We ran HSE06 hybrid DFT on the As_Ge defect in orthorhombic calcium metagermanate perovskite (1-in-8 replacement) and found that its theoretical widest DOS gap near the Fermi level EF is 3.039 eV and its theoretical ε(lowest unoccupied) − ε(highest occupied) is 0.000 eV.

When LiSrHTa2O7 (Ama2, #40) is calculated with DFT-LDA, the theoretical widest DOS gap near the Fermi level EF is 2.305 eV and the theoretical ε(lowest unoccupied) − ε(highest occupied) is 2.305 eV.

We ran r2SCAN meta-GGA on the Mo_Mg defect in MgLa2GeO6 (R-3, #148) (1-in-4 replacement) and found that its theoretical widest DOS gap near the Fermi level EF is 2.658 eV and its theoretical ε(lowest unoccupied) − ε(highest occupied) is 0.945 eV.

We ran r²SCAN+rVV10 on Ga2MnWO8 (Cmmm) and found that its theoretical widest DOS gap near the Fermi level EF is 0.982 eV and its theoretical ε(lowest unoccupied) − ε(highest occupied) is 0.982 eV.

We ran PBEsol+D3(BJ) on the Cd_Cu defect in rhombohedral β-CuCNS (25% Cd doping) and found that its theoretical widest DOS gap near the Fermi level EF is 1.333 eV and its theoretical ε(lowest unoccupied) − ε(highest occupied) is 0.000 eV. As measured, undoped CuCNS (beta, hexagonal (rhombohedral), R3m) has a band gap of 3.6 eV (powder, UV-visible absorption).

We ran LMBJ on the Ba_Y defect in yttrium scandate (Imma, #74) (25% Ba doping) and found that its theoretical widest DOS gap near the Fermi level EF is 2.691 eV and its theoretical ε(lowest unoccupied) − ε(highest occupied) is 2.002 eV. As measured, YScO3 (phase not stated) has a band gap of 5.8 eV (film, co-sputtered on Ge).

When the neutral Se_Na defect (site 1 of 4) in Na4MgSi2Se6 (C2, #5) (supercell of 26 atoms) is calculated with HSE06 hybrid DFT, the theoretical widest DOS gap near the Fermi level EF is 0.947 eV, the theoretical ε(lowest unoccupied) − ε(highest occupied) is 0.744 eV, the total magnetic moment per cell is 1 μB and the largest single-site spin moment (m_max) is 0.434 μB. As measured, undoped Na4MgSi2Se6 (C2) has a band gap of 2.85 eV (UV-vis-NIR diffuse reflectance).

When CsCdTlCl6 (P312, #149) is calculated with HSE06 hybrid DFT, the theoretical widest DOS gap near the Fermi level EF is 3.754 eV and the theoretical ε(lowest unoccupied) − ε(highest occupied) is 3.754 eV.

When the Bi_As defect in RbK2Cu3As2 (R-3m, #166) (1-in-8 replacement) is calculated with HSE06 hybrid DFT, the theoretical widest DOS gap near the Fermi level EF is 1.799 eV and the theoretical ε(lowest unoccupied) − ε(highest occupied) is 1.799 eV.

When zinc metasilicate (Ibam, #72) is calculated with TASK, the theoretical widest DOS gap near the Fermi level EF is 5.763 eV and the theoretical ε(lowest unoccupied) − ε(highest occupied) is 5.763 eV.

When the Zn_Hg defect in HgGeF6 (R-3, #148) (1-in-4 replacement) is calculated with HISS, the theoretical widest DOS gap near the Fermi level EF is 6.189 eV and the theoretical ε(lowest unoccupied) − ε(highest occupied) is 6.189 eV.

We ran LC-ωPBE on the Se_Br defect (3-fold site) in ordered Cs0.6Li0.4Br (Cm, #8) (1-in-15 replacement) (remark: doubtful) and found that its theoretical widest DOS gap near the Fermi level EF is 7.272 eV.